B3PW91 predicts that PbFCl-type LaSeF [P4/nmm] has a calculated bandgap energy of 2.42 eV. In the lab, it shows a band gap of 2.3 eV (powder, diffuse reflectance).
r2SCAN predicts that MnCdTe2 [P-4m2] has a calculated bandgap energy of 0.97 eV. When MnCdTe2 (alloy, F-43m) is measured, the band gap is 2.2 eV (293 K, optical absorption edge).
r2SCAN+rVV10 gives CoSnCl5F [P1] a volume of 20.9 Å^3/atom.
MACE-MPA-0 (machine-learned potential) predicts that the strontium iridium copper carbide Sr2IrCuC [P4/mmm] (remark: without LO-TO splitting) has a top zone-centre optical mode of 656 1/cm.
GW (G0W0 from HSE06) predicts that the magnesium indium tin arsenide MgIn2SnAs4 [I-42m] has a calculated bandgap energy of 1.04 eV.
PET-OMAD-S (machine-learned potential) predicts that the hafnium zirconium phosphide HfZr3P4 [Pm-3m] has a volume of 17.8 Å^3/atom.
r2SCAN gives the V-Ga compound VGa [Cmmm] a ρ_calc of 7.294 g cm⁻³, a mean nearest-neighbor separation of 2.632 angstrom, a lattice constant a of 3.722 angstrom, a b-axis lattice constant of 3.723 angstrom, a c of 3.965 angstrom and a mean Ga-site bond distance (CN = 12) of 2.690 angstrom.
PBEsol gives the Ag-Cu-Al compound AgCuAl4 [R-3m] an electronic density of states near the Fermi level (within about 0.2 eV) of 0.286 states/eV per atom, a Hill shear modulus of 44.79 GPa, a Hill-averaged Young's modulus of 116.7 GPa, a second-order elastic constant C11 of 157.9 GPa, a second-order elastic constant C12 of 70.82 GPa and a second-order elastic constant C13 of 65.05 GPa.
AM05 gives In4Al4PAs7 [R3m] a hole effective mass mh* harmonically averaged over directions of 0.161 m₀.
LAK gives ZnScGaSe3Te [P1] (remark: doubtful: it includes the strain energy of another functional's geometry) a ΔEf of -0.97 eV atom⁻¹.
rev-vdW-DF2 predicts that the Zr-V-Mo compound ZrV4Mo [F-43m] (remark: doubtful: the average over energy may be far from the value at the Fermi level itself, and can even change the other way) has an electronic density of states near the Fermi level (within about 0.2 eV) of 1.429 states/eV per atom.
r2SCAN gives AlB2P2As [I-4m2] (remark: doubtful) an electron effective mass of 0.35 m₀.